Calculated properties

HfSe₈TaZr₂ [P2/m, #10], Hf_Zr× (site 2 of 2), supercell of 24 atoms / HSE12 / density of states N(E) averaged over approximately EF ± 0.4 eV 0.219 states/eV per atom
As₃NbP₃Ta₅ [P3m1, #156] / r²SCAN / unit-cell parameter a 3.363 Å / unit cell dimension c 20.33 Å
In₉Zr₂ [P-3, #147], Va_In× (10-fold site), supercell of 33 atoms, under indium-rich conditions / r²SCAN / ΔEf 0.24 eV
AgNi₄Zr [F-43m, #216], Ag_Ni×, vs. pure elements, 24 atoms/cell / r2SCAN+rVV10 / ΔEf 1.27 eV
AlAuTi [P-6m2, #187], (11-20) slab, 4.3 Å thick / r2SCAN+SOC / work function 4.65 eV
Br₄Cl₂Rb₃Tl₃ [Cm, #8] / LDA (remark: doubtful: it includes the strain energy of another functional's geometry) / formation enthalpy -1.46 eV/atom
Au₂Ba₈CuRh [P2/m, #10], Va_Au×, vs. pure elements, 24 atoms/cell / PBEsol / ΔEf 1.21 eV
As₄Si₂Sr₃ [C2/c, #15], (001) slab, 12.4 Å thick / r²SCAN / computed electronic band gap 1.31 eV
AuHfIn [Cmcm, #63] / mBEEF / computed electronic band gap 0.00 eV
NbS [P-3m1, #164], Ag_Nb, 1-in-18 replacement / HSE06 / substitution energy 1.87 eV
chalcopyrite AgAlS₂ [I-42d, #122], Ti_Ag, 1-in-10 replacement / PBEsol / computed width of the largest electronic gap close to EF 1.801 eV / computed ε(lowest unoccupied) − ε(highest occupied) 0.000 eV; vs experiment: undoped AgAlS2 (I-42d): band gap = 3.13 eV (single crystal, room-temperature gap)
C₂HfSb₂Sc₃ [P3m1, #156], Lu_Sc (site 2 of 3), 1-in-12 replacement / LDA / density of states N(E) averaged over approximately EF ± 0.4 eV 0.448 states/eV per atom
Au3Zn [P-6m2] / r²SCAN / unit-cell parameter a 2.943 Å / unit cell dimension c 8.945 Å / density 16.25 g/cm³ / average nearest-neighbor distance 2.738 Å / shortest interatomic distance d_min 2.669 Å
GaNbZn [P4/nmm, #129] / PBEsol / density of states N(E) averaged over approximately EF ± 0.2 eV 0.230 states/eV per atom
FeMnV₆Zr [Cm, #8] / HSE06 (remark: doubtful: it includes the strain energy of another functional's geometry) / formation enthalpy 0.23 eV/atom
Ge₃NiPt₅ [Amm2, #38], (010) slab, 17.3 Å thick / PBEsol / surface energy γ 1.44 J/m²
Al₄CO₄ [Cmc2₁, #36] / MACE-MPA-0+D3(BJ) (machine-learned potential) / formation enthalpy -2.43 eV/atom; vs experiment: formation enthalpy = -2303 kJ/mol (powder, 298.15 K, vapour pressure measurements)
ordered AlP₀.₂Sb₀.₈ [I-4, #82], Va_P×, vs. pure elements, 40 atoms/cell / LDA (remark: doubtful: it includes the strain energy of another functional's geometry) / ΔEf 4.19 eV
HfS₆Se₂Sn₃ [C2/m, #12], Fᵢ×, vs. pure elements, 24 atoms/cell / r2SCAN+SOC (remark: doubtful: it includes the strain energy of another functional's geometry) / ΔEf -2.03 eV
In4P3As [Pmm2], Sb substituting for As, 1 in 4 / rev-vdW-DF2 (remark: doubtful: it includes the strain energy of another functional's geometry) / substitution energy 0.47 eV
TaSn2S4Se2 [Cm] / rVV10 / unit-cell parameter a 20.13 Å / lattice constant b 3.684 Å / unit cell dimension c 5.925 Å / density 5.327 g/cm³ / average nearest-neighbor distance 2.565 Å / lattice parameter β (conventional cell) 91.41 °
Cu₂NiSi [I-4m2, #119], (100) slab, 5.4 Å thick / r²SCAN / average nearest-neighbor distance 2.406 Å / film thickness measured between the outermost atomic centers 3.655 Å / shortest interatomic distance d_min 2.363 Å
BeGeAs2 [I-42d], (110) surface, 7.6 Å film / PBEsol / conduction band minimum below the vacuum level 4.75 eV
BaScZn₂ [P4/mmm, #123], (110) slab, 5.0 Å thick / r²SCAN / average nearest-neighbor distance 2.877 Å / film thickness measured between the outermost atomic centers 3.400 Å / shortest interatomic distance d_min 2.655 Å